First-principles data

Compound  Space group  expt.  Functional  Result
Cr2Se3  P-31c  Cr2Se3 (R-3): volume = 19.49 Å³/atom (diffraction)  r²SCAN  average volume per atom 20.5 A^3/atom
K2Pb2Ti2O7  P-3  -  r²SCAN  enthalpy of formation -2.40 eV/atom
trigonal Cd2SeS  P3m1  -  HSEsol  ε(0) 8.9
triclinic NiSnF4  P-1  -  r²SCAN+U  thermal-conductivity-weighted median phonon mean free path Λ50 at 300 K (Boltzmann transport, r2SCAN with Hubbard U) 2.8 nm; r2SCAN+U BTE 4ph share of heat-carrying phonon scattering at T = 300 K 23.0 %
monoclinic K2CeAg2S4  C2/m  -  HSE06  calculated minimum direct energy gap 1.66 eV
(111) cubic Ga4GeS4 surface  Pa-3  -  r²SCAN  surface energy σ 0.64 J m⁻²
MnCoB3  Cmcm  -  r²SCAN  highest magnetic moment on any atom 2.59 μ_B; magnetisation μ0M 0.00 T; magnitude of the spin polarization at the Fermi level 0.00 %; energy by which FM order is favored over the best competing order -94 meV per magnetic atom
orthorhombic CaV2O5  Pmmn  -  r²SCAN+U  net magnetization 0.00 μ_B/atom
trigonal MnTi2S6  P-31m  -  r²SCAN  net magnetization 0.00 μ_B/atom
trigonal Er3AsS2  P-3m1  -  r²SCAN, with independent particles  k (film, λ = 248 nm) 1.30; n (film, λ = 248 nm) 2.41
(101) defect chalcopyrite CdGa2Te4 surface  I-4  -  r²SCAN  surface energy σ 0.36 J m⁻²
trigonal Cd5Se4S  P3m1  -  HSE06  calculated band gap 1.57 eV